Relaxed structures from a DFT study of 2H-WSe2 (P63/mmc) with Ru on 4.17% of the W sites (6.7×10²⁰ cm⁻³); bulk layered crystal, periodic array of neutral dopants, at the undoped r2SCAN+rVV10 lattice

They can include metastable forms, forms that only their symmetry keeps from distorting, and reference structures, such as a clean host or a free molecule. Many lattices were held, and may come from another functional.

A doped cell (1 Ru, 48 Se and 23 W atoms, net moment 2 μB), relaxed in r2SCAN+rVV10 on the undoped crystal's lattice:
72
Lattice="-9.9001 -5.7158 0 -9.9001 5.7158 0 0 0 -13.1509" pbc="T T T"
Se -8.252 -4.764 -11.53
Se -13.197 -1.892 -11.544
Se -9.903 -1.892 -11.544
Se -6.61 -1.915 -11.544
Se -3.29 -1.9 -11.492
Se -14.863 0.949 -11.544
Se -8.237 0.949 -11.544
Se -1.65 0.941 -11.492
Se -11.55 0.955 -11.53
Se -4.948 0.951 -11.53
Se -9.91 3.816 -11.492
Se -6.59 3.801 -11.544
W -13.223 -3.773 -9.863
W -9.877 -3.773 -9.863
W -6.601 -3.811 -9.863
W -18.106 -0.952 -9.863
W -14.85 -0.953 -9.863
W -11.55 -0.951 -9.863
W -8.25 -0.953 -9.863
W -4.994 -0.952 -9.863
Ru -1.65 -0.953 -9.863
W -13.221 1.867 -9.863
W -9.879 1.867 -9.863
W -6.599 1.905 -9.863
Se -8.252 -4.764 -8.196
Se -13.197 -1.892 -8.182
Se -9.903 -1.892 -8.182
Se -6.61 -1.915 -8.182
Se -3.29 -1.9 -8.234
Se -14.863 0.949 -8.182
Se -8.237 0.949 -8.182
Se -1.65 0.941 -8.234
Se -11.55 0.955 -8.196
Se -4.948 0.951 -8.196
Se -9.91 3.816 -8.234
Se -6.59 3.801 -8.182
Se -9.901 -3.811 -4.958
Se -6.601 -3.811 -4.956
Se -14.85 -0.953 -4.956
Se -11.55 -0.952 -4.956
Se -8.25 -0.953 -4.956
Se -4.949 -0.953 -4.958
Se -1.65 -0.953 -4.957
Se -13.2 1.906 -4.958
Se -9.9 1.906 -4.958
Se -6.599 1.905 -4.956
Se -3.299 1.905 -4.958
Se -8.251 4.762 -4.958
W -8.252 -4.764 -3.288
W -13.2 -1.906 -3.288
W -9.9 -1.906 -3.288
W -6.6 -1.905 -3.288
W -3.299 -1.905 -3.288
W -14.85 0.953 -3.288
W -11.55 0.954 -3.288
W -8.25 0.953 -3.288
W -4.949 0.952 -3.288
W -1.65 0.952 -3.288
W -9.901 3.811 -3.288
W -6.601 3.811 -3.288
Se -9.901 -3.811 -1.618
Se -6.601 -3.811 -1.619
Se -14.85 -0.953 -1.619
Se -11.55 -0.952 -1.619
Se -8.25 -0.953 -1.619
Se -4.949 -0.953 -1.618
Se -1.65 -0.953 -1.619
Se -13.2 1.906 -1.618
Se -9.9 1.906 -1.618
Se -6.599 1.905 -1.619
Se -3.299 1.905 -1.618
Se -8.251 4.762 -1.618

A doped cell (1 Ru, 48 Se and 23 W atoms), relaxed in r2SCAN+rVV10 on the undoped crystal's lattice:
72
Lattice="-9.9001 -5.7158 0 -9.9001 5.7158 0 0 0 -13.1509" pbc="T T T"
Se -9.902 -1.897 -11.558
Se -18.094 0.976 -11.559
Se -13.287 3.75 -11.584
Se -6.587 3.791 -11.557
Se -13.176 -1.927 -11.543
Se -6.622 -1.898 -11.532
Se -14.846 0.916 -11.531
Se -4.929 0.941 -11.524
Se -11.541 0.962 -11.523
Se -8.25 0.97 -11.541
Se -1.585 0.85 -11.438
Se -9.947 3.897 -11.438
W -13.171 -3.816 -9.867
W -9.772 -3.77 -9.865
W -14.839 -1 -9.865
W -11.544 -0.964 -9.865
W -4.953 -0.994 -9.866
W -18.043 -0.877 -9.866
W -8.277 -0.934 -9.866
W -16.487 1.903 -9.865
W -13.228 1.909 -9.864
W -9.883 1.915 -9.863
W -6.599 1.902 -9.865
Ru -11.804 4.607 -9.865
Se -1.586 0.851 -8.293
Se -9.948 3.899 -8.292
Se -13.176 -1.928 -8.189
Se -9.902 -1.897 -8.174
Se -6.621 -1.897 -8.199
Se -14.846 0.915 -8.199
Se -4.927 0.942 -8.208
Se -18.093 0.976 -8.171
Se -11.542 0.961 -8.206
Se -8.249 0.969 -8.188
Se -6.587 3.791 -8.174
Se -13.287 3.751 -8.147
Se -9.909 -3.816 -4.958
Se -6.606 -3.813 -4.957
Se -14.857 -0.958 -4.957
Se -11.557 -0.956 -4.957
Se -8.258 -0.955 -4.957
Se -4.959 -0.956 -4.957
Se -1.659 -0.958 -4.959
Se -13.208 1.9 -4.957
Se -9.907 1.904 -4.959
Se -6.606 1.901 -4.957
Se -3.305 1.9 -4.959
Se -8.259 4.759 -4.958
W -8.257 -4.767 -3.289
W -13.206 -1.911 -3.289
W -9.907 -1.91 -3.289
W -6.608 -1.908 -3.289
W -3.308 -1.91 -3.289
W -14.857 0.948 -3.289
W -4.955 0.949 -3.289
W -1.658 0.946 -3.289
W -11.556 0.95 -3.289
W -8.258 0.95 -3.289
W -9.91 3.807 -3.289
W -6.608 3.807 -3.289
Se -9.908 -3.816 -1.619
Se -6.605 -3.813 -1.62
Se -14.857 -0.958 -1.62
Se -11.557 -0.955 -1.62
Se -8.258 -0.955 -1.62
Se -4.959 -0.956 -1.62
Se -1.659 -0.958 -1.619
Se -13.207 1.9 -1.62
Se -9.907 1.904 -1.618
Se -6.606 1.901 -1.62
Se -3.305 1.9 -1.618
Se -8.259 4.759 -1.619
